Computed values

Calculations on a (11-20)-oriented Ge5Si surface in #156 (H-passivated thin film, t = 8.1 Å) with HSE yield a theoretical band gap of 1.70 eV. With GGA-PBE, we obtain for GaAl5In2 in #69 a theoretical band gap of 0.00 eV. With HSE06@PBE, we obtain for a (100)-oriented GaInPAs surface in #31 (4.1 Å slab) a theoretical band gap of 2.40 eV. With GGA-PBE, we obtain for Zn2SiGeN4 in Pc a theoretical band gap of 2.75 eV. Calculations on rhombohedral barium titanium oxide in #160 with GLLB-SC yield a theoretical band gap of 4.20 eV. In experiments on BaTiO3 (P4mm), the band gap is 3.1 eV (powder, diffuse reflectance). Calculations on a (100)-oriented In2NAs surface in #31 (7.8 Å slab) with GGA-PBE yield a theoretical band gap of 0.73 eV. With r²SCAN, we obtain for ZnCd4S3Se2 in #44 a theoretical band gap of 1.27 eV. With GGA-PBEsol, we obtain for B1 lithium chloride a theoretical band gap of 6.35 eV. In the lab, it shows a band gap of 9.5 eV (NaCl structure, approximate value). Calculations on marshite (cuprous iodide) with PBE0 yield a theoretical band gap of 3.48 eV. Experiment gives it a band gap of 3.1 eV (approximate value). Calculations on Nb2AsPO10 in P-4m2 with DFT-LDA yield a theoretical band gap of 3.17 eV. Calculations on a (100)-oriented NiPt2Ti3Ge3 surface in #119 (8.3 Å slab) with r²SCAN yield a theoretical band gap of 0.00 eV. With r²SCAN, we obtain for a (11-20)-oriented GaIn4As5 surface in #160 (4.2 Å slab) a theoretical band gap of 1.82 eV. As measured, Ga0.2In0.8As (alloy, F-43m) has a band gap of 0.51 eV (film, 300 K, direct; epitaxial single crystal on (100) GaAs, n = 1e17-1e18 cm-3, electroreflectance). Calculations on Pr2Co2I in P63/mmc with DFT-LDA yield a theoretical band gap of 0.00 eV. With r²SCAN, we obtain for the (11-20) surface of MgZnSe2 in P3m1 (8.3 Å film) a theoretical band gap of 2.98 eV. With PBEsol0, we obtain for the (11-20) surface of CdZnO2 in P3m1 (13.5 Å film) a theoretical band gap of 2.56 eV. Calculations on the (11-20) surface of Ga2PAs in P3m1 (3.9 Å film) with HSE06@PBE yield a theoretical band gap of 2.58 eV. Experimentally, bulk Ga2PAs (alloy, F-43m) has a band gap of 2.0 eV (300 K). With HSE, we obtain for La3SiI5 in #2 a theoretical band gap of 0.92 eV. With PBE+rVV10L, we obtain for the (10-10) surface of AlCu in R-3m (5.6 Å film) a theoretical band gap of 0.00 eV. Experimentally, bulk AlCu (C2/m) has a band gap of 0 eV (metallic, no gap). With HSE, we obtain for RbH2PO4 (RDP) in #11 a theoretical band gap of 6.73 eV. With GGA-PBE, we obtain for the (100) surface of CaAgNiP2 in I-4m2 (4.0 Å film) a theoretical band gap of 0.00 eV. Calculations on the (11-20) surface plane of BaHfS3 (barium hafnium sulfide) in #156 (8.9 Å slab) with GGA-PBE yield a theoretical band gap of 1.82 eV. With r2SCAN+D4, we obtain for the (110) surface of MgO in Fm-3m (6.0 Å film) a theoretical band gap of 2.61 eV. Experimentally, bulk MgO (Fm-3m) has a band gap of 7.7 eV (direct, optical). With rSCAN, we obtain for Mo2WSi6 in #21 a theoretical band gap of 0.00 eV. With r²SCAN, we obtain for a (11-20)-oriented BiAlO3 surface in #148 (5.0 Å slab) a theoretical band gap of 3.24 eV. Calculations on NiPdCo in #156 with revPBE yield a theoretical band gap of 0.00 eV. Calculations on a (11-20)-oriented SnPbO2 surface in #160 (5.7 Å slab) with HSE06@PBE yield a theoretical band gap of 1.72 eV. Calculations on a (001)-oriented alpha-cristobalite silicon dioxide surface (8.8 Å slab) with r²SCAN yield a theoretical band gap of 4.21 eV. In the lab, bulk SiO2 (phase not stated) shows a band gap of 9.0 eV (indirect). Calculations on AuAgK4Sb2 in #12 with HSE yield a theoretical band gap of 1.63 eV. Calculations on a two-dimensional (2D) nanosheet of SnGePI with GGA-PBE yield a theoretical band gap of 1.06 eV. With WC, we obtain for a (010)-oriented Fe2SbAsS2 surface in #2 (16.1 Å slab) (remark: doubtful) a theoretical band gap of 0.00 eV. Calculations on the (100) surface plane of GaPO4 (gallium orthophosphate) in #82 (7.4 Å slab) with r²SCAN yield a theoretical band gap of 3.77 eV. In the lab, bulk GaPO4 (P3121) shows a band gap of 7.1 eV. With DFT-LDA, we obtain for a (11-20)-oriented GaIn2Sb3 surface in #156 (9.0 Å slab) a theoretical band gap of 0.66 eV.